compound & space group & case & method & remark & result & experimental value \\
\hline
FeCl$_2$ (ferrous chloride) & C2/m, #12 & +1.5% strain applied along the [010] axis & rev-vdW-DF2 & not the ground state & average volume per atom 20.7 Å3/atom & unstrained FeCl2 (R-3m): volume = 21.91 Å³/atom (diffraction) \\
InBi & R-3m & - & PBE & - & formation energy per atom 0.07 eV per atom & - \\
AlBN$_2$ & P3m1, #156 & applied [1$\bar{1}$00]–[11$\bar{2}$0] shear of +0.75% & GW (G0W0 from PBE) & - & computed bandgap energy 5.62 eV & - \\
GaPO$_4$ (gallium phosphate) & I$\bar{4}$, #82 & - & r2SCAN & - & average volume per atom 15.0 Å3/atom & GaPO4 (P3121): volume = 12.60 Å³/atom (173 K, diffraction) \\
cadmoselite (cadmium selenide) & - & -2.4% (0001) biaxial strain & HSE06 & - & computed minimum direct band gap 1.130 eV & unstrained CdSe (P63mc): band gap = 1.7 eV (300 K) \\
LiGaO$_2$ (lithium gallate) & Pna2$_1$, #33 & uniaxial ε_[010] = -1.5%, ε$_⊥$ = 0 & PBEsol & - & mean nearest-neighbour (NN) spacing 1.871 angstrom; minimum first-shell coordination distance d$_{min}$ of O 1.846 angstrom; largest O–ligand distance in the first coordination shell 1.969 angstrom & - \\
Co$_2$TiAl$_4$ & Cm, #8 & - & r2SCAN & - & average volume per atom 13.3 Å3/atom & - \\
NaCl-type gallium nitride & - & - & PBE & - & average volume per atom 9.7 Å3/atom & GaN (P63mc): volume = 11.52 Å³/atom (diffraction) \\
cuprite cuprous oxide & - & applied [001]–[110] shear of +4.5% & revPBE & without LO-TO splitting & top zone-centre optical mode 598 1/cm & unstrained Cu2O (Pn-3m): highest zone-centre phonon = 637 cm⁻¹ (Γ4- (Γ15-) mode) \\
In5Ga3Se8 & P3m1 & - & LDA & doubtful: it includes the strain energy of another functional's geometry & formation energy per atom -0.48 eV per atom & - \\
CdZnO$_2$ & R3m, #160 & - & MACE-MPA-0 (machine-learned potential) & - & average volume per atom 14.6 Å3/atom & - \\
SnMoO$_4$ & Cmmm, #65 & +1.5% (001) biaxial strain & LDA & - & computed bandgap energy 0.00 eV & - \\
LaLuY$_2$O$_6$ & Pm, #6 & - & PBEsol & doubtful & hole effective mass m$_h$* harmonically averaged over directions 1.069 m₀ & - \\
WMo2 & C2/m & +3.6% shear strain between [010] and [001] & PBEsol & - & computed bandgap energy 0.00 eV & - \\
rock-salt hafnium nitride & - & -1.5% (001) biaxial strain & PBEsol & - & frequency of the lowest Γ-point optical mode (negative values denote imaginary frequencies) 494.8 1/cm & - \\
Zn$_2$SeTe & P3m1, #156 & - & PET-MAD-S 1.6 (machine-learned potential) & without LO-TO splitting & top zone-centre optical mode 207 1/cm & - \\
K$_2$NaScF$_6$ & I4/mmm, #139 & - & PET-OMAD-S (machine-learned potential) & - & average volume per atom 15.2 Å3/atom & K2NaScF6 (Fm-3m): volume = 15.20 Å³/atom (diffraction) \\
W$_3$S$_5$Se & Cm, #8 & - & r2SCAN+D3(BJ)-ATM & - & computed bandgap energy 1.14 eV & - \\
Sr$_2$TiRuO$_6$ & P4/mbm, #127 & -1% (001) biaxial strain & PBE & - & net magnetic moment μ 0.13 Bohr magnetons per atom & - \\
W$_2$Mo$_5$ & C2/m, #12 & -0.5% strain applied along the [001] axis & WC & - & average volume per atom 15.6 Å3/atom & - \\
ScSbS3 & Immm & at 4 GPa & LDA & - & average volume per atom 19.3 Å3/atom & - \\
AlB$_3$P$_4$ & Imm2, #44 & - & r2SCAN+D3(BJ) & doubtful & hole effective mass m$_h$* harmonically averaged over directions 0.447 m₀ & - \\
h-BN & P63/mmc & +1.5% shear strain between [11-20] and [1-100] & optB88-vdW & - & E$_{strained}$ − E$_{unstrained}$ 2.153 meV/atom; shear component of the stress tensor 5.109 GPa & - \\
In2GaP3 & P3m1 & - & GFN1-xTB (tight binding) & - & frequency of the lowest Γ-point optical mode (negative values denote imaginary frequencies) 42.99 1/cm & - \\
LiCuIn$_2$Te$_4$ & I$\bar{4}$, #82 & +2% (001) biaxial strain & optB88-vdW & - & m$_e$* 0.09 m₀ & - \\
alpha-Sr$_3$P$_2$O$_8$ & - & +1% strain applied along the [11$\bar{2}$0] axis & MACE-MPA-0+D3(BJ) (machine-learned potential) & - & E$_{strained}$ − E$_{unstrained}$ 0.436 meV/atom; longitudinal stress in uniaxial tension (+) or compression (−) 1.072 GPa & - \\
cubic calcium titanate & - & +1% (001) biaxial strain & PET-OMat-S (machine-learned potential) & - & E$_{strained}$ − E$_{unstrained}$ 2.588 meV/atom; mean in-plane stress σ$_∥$ (positive = tensile) 3.456 GPa & - \\
GaAl$_5$PSb$_4$As & Pm, #6 & - & PBE & - & lattice constant a 7.374 angstrom; unit-cell parameter b 4.259 angstrom; c-axis lattice parameter 10.42 angstrom; mass per unit volume 4.046 g/cm^3; mean nearest-neighbour (NN) spacing 2.546 angstrom; conventional unit-cell parameter β 90.03 ° & - \\
Hf$_5$N$_5$O$_2$ & C2/m, #12 & - & LDA & - & average DOS within approximately ±0.4 eV of the Fermi level 0.126 states/eV per atom & - \\
In$_2$PAs & P$\bar{4}$m2, #115 & - & optB88-vdW & - & average volume per atom 27.9 Å3/atom & - \\
V2WMoS8 & Pmm2 & -3% biaxial strain in the (010) plane & PBE+D3(BJ) & - & largest Mo–ligand distance in the first coordination shell 2.369 angstrom; (010) out-of-plane strain 0.816 % & - \\
HfTi2VS8 & Pmmm & -1% biaxial strain in the (100) plane & PBE & - & average volume per atom 20.1 Å3/atom & - \\